Cs3LuH3Br3 (R3m), at 1 GPa by HSE06@PBE → calculated Eg (direct) 4.975 eV
LiInSe2 (P3m1) by GGA-PBEsol (remark: doubtful: the gap is so narrow that the bands may be crossed or inverted) → calculated Eg (direct) 0.137 eV [measured: LiInSe2 (Pna21): band gap 2.83 eV (300 K, UV-vis-NIR transmission)]
Li2TaNbO6 (Amm2), +4.5% biaxial strain in the (100) plane by GW (G0W0 from PBEsol) → calculated Eg (direct) 5.872 eV
HfZr2O6 (I4/mmm), at 1.5 GPa by HSE06@PBE → calculated Eg (direct) 5.509 eV
InAlO3 (C2/m) by GGA-PBE → calculated Eg (direct) 2.702 eV
TaNbO5 (Pmm2), under +3.6% shear between [100] and [010] by HSE06@PBE → calculated Eg (direct) 4.579 eV
Ca2HfSnO6 (C2/m), using the Sr2HfSnO6 cell parameters by r²SCAN → calculated Eg (direct) 4.404 eV
sulvanite-type Cu3NbS4 by GGA-PBEsol → calculated Eg (direct) 2.091 eV
HfSiO4 (P-4m2) by r²SCAN → calculated Eg (direct) 3.165 eV
Ca3Zn6As3BiP2 (P31m), -1.6% uniaxial strain along [11-20] by HSEsol → calculated Eg (direct) 1.084 eV
Lu2CH2 (I-4m2), using the Y2CH2 cell parameters by HSE → calculated Eg (direct) 2.241 eV
Mg2Zn2SeTe3 (Pm), +2% biaxial strain in the (001) plane by B3LYP → calculated Eg (direct) 2.020 eV